DFT results

NiPd₂RuSi₄ (Pm); SevenNet-l3i5 (machine-learned potential) (remark: without LO-TO splitting); highest zone-center phonon frequency: 393 cm⁻¹
ScTi4Al5 (P4/mmm); MS0; density of states within about 0.2 eV of the Fermi level: 0.721 states/eV per atom; spin polarisation near the Fermi level: 8.99 %; largest spin moment on one atom: 0.362 μB
Al₄CuCo₃ (P3m1); rVV10; net magnetic moment: 0.42 μB per atom
HgInAsS (R3m); HSE; volume: 27.3 Å³ per atom
Ca₂LiNaBr₆ (R3); HSE; formation energy: -2.04 eV per atom
Pb₈Si₇C (R3m); GGA-PBEsol; volume: 28.0 Å³ per atom
RhMgSr₂O₆ (R3̄); SevenNet-l3i5 (machine-learned potential); volume: 12.6 Å³ per atom
Bi₃CdMg₃Cs (Pmm2); HSE; theoretical smallest direct gap: 0.924 eV
BiAg₃Se₄ (I4̄2m), (001) biaxial strain, ε = -1.2%; PET-MAD-S 1.6 (machine-learned potential); volume: 28.4 Å³ per atom
Ga₂In₂P₃As (Pm), ε_biax = +1.5% in the (001) plane, all other strains zero; SevenNet-l3i5 (machine-learned potential); energy relative to the unstrained cell: 4.509 meV/atom; mean in-plane stress, positive in tension: 1.951 GPa
antiperovskite Ca3SnO (Pm-3m); r²SCAN; volume: 22.5 Å³ per atom [measured: volume 22.59 Å³/atom (diffraction)]
CsKIn2F6 (R3), +0.8% biaxial strain in the (10-10) plane; HSE; theoretical band gap: 4.11 eV
Mg6O5Se (C2/m); HSE; bulk modulus: 127 GPa
SnBr₄ (C2/c), P = 8 GPa; rVV10; mean electron effective mass: 0.30 electron masses
MoNb₂Se₄Te₂ (P3m1); rVV10; density of states within about 0.2 eV of the Fermi level: 0.698 states/eV per atom; spin polarisation near the Fermi level: -20.16 %; largest spin moment on one atom: 0.338 μB
MnMg₇O₈ (P4/mmm); r²SCAN (remark: doubtful); hole mass (harmonic mean over directions): 0.768 m_e
MnGeO2 (P4/nmm); r2SCAN+rVV10; density: 4.993 g/cm³; mean distance to the nearest neighbour: 2.059 Å; lattice constant a: 3.793 Å; lattice constant c: 7.378 Å; mean distance from the Mn site to its 4 nearest neighbours: 2.036 Å
Mo₃C (Pnma); HSE; theoretical band gap: 0.00 eV
Ta₈V (I4/mmm); GGA-PBEsol; density of states within about 0.2 eV of the Fermi level: 1.401 states/eV per atom; shear modulus (Hill average): 65.69 GPa; Young's modulus (Hill average): 178.1 GPa; elastic constant C11: 286.3 GPa; elastic constant C12: 163.9 GPa; elastic constant C13: 165.0 GPa
elpasolite InNaCs₂Cl₆; HSE; theoretical smallest direct gap: 4.518 eV [measured: optical gap 4.9 eV (powder, UV-vis absorption)]
Pt₂PdSrO₆ (Cmmm); r²SCAN; shear modulus (Hill average): 60.98 GPa; Young's modulus (Hill average): 165.7 GPa; Poisson's ratio (Hill average): 0.358; longitudinal speed of sound in a polycrystal: 5.506 km/s; transverse speed of sound in a polycrystal: 2.587 km/s
CuNi₄Pt₃ (I4/mmm); rVV10; volume: 13.3 Å³ per atom
Zr₄C₂AsSe (P6̄m2); PET-MAD-S 1.6 (machine-learned potential); bulk modulus: 147 GPa
CeSi₂ (I4₁/amd), constrained to the PuSi₂ lattice; optB88-vdW+SOC; density of states within about 0.2 eV of the Fermi level: 1.608 states/eV per atom